DFT results

When PbMnI4 in R-3m, rhombohedral is calculated with PBE+D3(BJ), the largest spin moment on one atom is 4.472 μB.

When N_S in LaSO in Cmce, orthorhombic (8.33% N-doped) is calculated with PBEsol, the largest spin moment on one atom is 0.302 μB.

We ran r2SCAN+rVV10 on chromium nitride in I4/mmm, tetragonal and found that its largest spin moment on one atom is 2.283 μB. Experiment gives CrN (orthorhombic antiferromagnetic, Pnma) an ordered moment of 2.36 μB (for Cr, neutron diffraction).

When Co4NiPt3B4 in Amm2, orthorhombic is calculated with PBE, the largest spin moment on one atom is 1.443 μB.

We ran PBEsol on TiCrO4(1 0 0) surface in Pmn2_1, orthorhombic (slab thickness = 5.8 Å) and found that its largest spin moment on one atom is 2.022 μB.

When VS2O8 in R3, rhombohedral is calculated with r2SCAN+D3(BJ), the largest spin moment on one atom is 1.073 μB.

When a two-dimensional crystal of GeCr2SiSe6 is calculated with HSE06, the largest spin moment on one atom is 3.266 μB.

When O3-potassium chromium disulfide(11-20) surface (slab thickness = 3.6 Å) is calculated with r²SCAN, the largest spin moment on one atom is 3.087 μB.

We ran PBE on ZnCr2S4 in I41/amd and found that its largest spin moment on one atom is 2.687 μB.

We ran LDA on CoNiBr4 in C2/m, monoclinic and found that its largest spin moment on one atom is 2.371 μB.

When a neutral H interstitial in KMgP in Cmme (under -4.5% of biaxial strain in the (110) plane (on the ordered crystal's own axes), 24-atom cell) is calculated with r²SCAN, the largest spin moment on one atom is 0.164 μB.

We ran LDA on a neutral Zn vacancy in MgZnO2 in R-3m (52-atom cell) and found that its largest spin moment on one atom is 0.111 μB.

When N_O in Ba2ZnMoO6 in Fm-3m, cubic (substitution level 1/24) is calculated with PBEsol, the largest spin moment on one atom is 0.242 μB.

We ran PBEsol on protactinium tetrabromide in I4_1/amd, tetragonal and found that its largest spin moment on one atom is 0.922 μB.

When Mn2SeTe in Cm, monoclinic is calculated with PBE, the largest spin moment on one atom is 4.070 μB.

When K2MnF4 in I4/mmm is calculated with r2SCAN+rVV10, the largest spin moment on one atom is 4.173 μB. In experiments on K2MnF4 (I4/mmm), the ordered moment is 4.54 μB (K2NiF4 type, single crystal, for Mn, 4.2 K, neutron scattering).

When a two-dimensional crystal of VTeSe in P3m1, trigonal (1L) is calculated with LDA, the largest spin moment on one atom is 0.571 μB.

We ran r²SCAN on Sn_Ga in calcite-type gallium borate (substitution level 1/8) (remark: doubtful) and found that its largest spin moment on one atom is 0.208 μB.

When O_Cl (site 3 of 3) in Rb3Mn2Cl7 in I4/mmm, tetragonal (7.14% O-doped) is calculated with PBE (remark: doubtful), the largest spin moment on one atom is 3.744 μB.

We ran LDA on a two-dimensional crystal of InCr3O4Cl4 and found that its largest spin moment on one atom is 2.873 μB.

We ran RPBE on rutile manganese(II) fluoride in P4_2/mnm, tetragonal and found that its largest spin moment on one atom is 4.589 μB. Measurements on MnF2 (P42/mnm) find an ordered moment of 5 μB (rutile, for Mn).

When V_O (q = 0) (site 1 of 6) in Ba2SrTi3O9 in Pmm2, orthorhombic (calculated in a cell of 30 atoms) is calculated with r²SCAN, the largest spin moment on one atom is 0.208 μB.

We ran HSE06 on TiBrCl(1 0 0) surface in P4/nmm, tetragonal (slab thickness = 11.5 Å) and found that its largest spin moment on one atom is 1.563 μB.

When Co_Fe in ε-iron monosilicide (6.25% Co-doped) is calculated with PBEsol, the largest spin moment on one atom is 0.250 μB.

We ran LDA on V_O (q = 0) (6-fold site) in potassium niobate in Pm, monoclinic (calculated in a cell of 30 atoms) and found that its largest spin moment on one atom is 0.000 μB.

We ran PBEsol on a (110)-oriented film of CuZnO2 (film thickness ca. 8 Å, Miller indices {110} in the underlying tetragonal lattice, Mg substitution at the outermost Cu positions) and found that its largest spin moment on one atom is 0.551 μB.

We ran r²SCAN on chromium niobate(1 0 0) surface in I-4m2, tetragonal (slab thickness = 7.7 Å) and found that its largest spin moment on one atom is 2.860 μB.

When V substituting for Hf in HfGeO4 in C2/c (1 in 4) is calculated with LDA+U, the largest spin moment on one atom is 1.059 μB.

We ran LDA on a two-dimensional crystal of ScFeCl6 in R3, rhombohedral (1L) and found that its largest spin moment on one atom is 3.925 μB.

When CoCuRh4O8 in F-43m, cubic is calculated with LDA, the largest spin moment on one atom is 2.341 μB.

We ran r²SCAN on manganese dioxide in P4_2nm, tetragonal and found that its largest spin moment on one atom is 2.405 μB. Experiment gives MnO2 (P42/mnm) an ordered moment of 2.34 μB (for Mn).

When LiCrF4 in P2/m, monoclinic is calculated with r²SCAN, the largest spin moment on one atom is 2.365 μB.